Task: estimate the r2SCAN meta-GGA result for UFe4Si4 [I4/m, No. 87] (biaxially strained by +1.2% in the (001) plane) (remark: not the ground state; doubtful).
Answer: ΔE vs. the undeformed cell 2.896 meV/atom and mean in-plane normal stress in the tension-positive convention 2.594 GPa

Task: estimate the SevenNet-l3i5 (machine-learned potential) result for AuTaS3 [Cmcm] (at 4 GPa).
Answer: volume per atom 18.3 Å3/atom

Task: estimate the r2SCAN meta-GGA result for GaSc2N3 [Cmcm].
Answer: volume per atom 12.7 Å3/atom

Q: What does DFT (PBEsol) give for CuInSeS [P1, No. 1] (P1 configuration, 58% heteroatomic pairs)?
A: The ΔE vs. Cc order is 29.38 meV/atom.

Q: What does HSE06 hybrid DFT give for Mo3Ru4Ti [I4/mmm, No. 139]?
A: The stiffness matrix element C33 is 426.2 GPa, the stiffness matrix element C44 is 101.4 GPa, the isotropic Poisson ratio (VRH) is 0.328, the longitudinal acoustic velocity (polycrystalline average) is 6.352 km s⁻¹, the isotropic aggregate V_S is 3.215 km s⁻¹ and the Debye temperature from elastic constants is 439.9 K.

Q: What does DFT (PBEsol) give for V5S4 [I4/m, No. 87] (ε_[001] = -0.5%, uniaxial)?
A: The volume per atom is 13.6 Å3/atom.
Experiment gives unstrained V5S4 (I4/m) a volume of 14.47 Å³/atom (diffraction).

Q: What does r2SCAN meta-GGA give for Ag8CuIn3 [P3m1, No. 156]?
A: The D(E) averaged from about 0.4 eV below to about 0.4 eV above E_F is 0.286 states/eV per atom.

Q: What does SevenNet-0 (machine-learned potential) give for BaPb [P-1, No. 2] (in the BaGa lattice)?
A: The B_0 is 45 GPa.

Task: estimate the DFT (PBEsol) result for SrNbSe3 [Pm-3m, No. 221].
Answer: formation energy -1.07 eV per atom

Q: What does AM05 give for ordered Ge6.5Si0.5C [Cm, No. 8]?
A: The computed energy gap is 0.00 eV.

Task: estimate the PET-MAD-S 1.6 (machine-learned potential) result for a sheet of SnInBiTe4.
Answer: formation energy -0.31 eV per atom

Q: What does TM give for YCr2Si2 [I4/mmm, No. 139]?
A: The net magnetization is 0.00 Bohr magnetons per atom.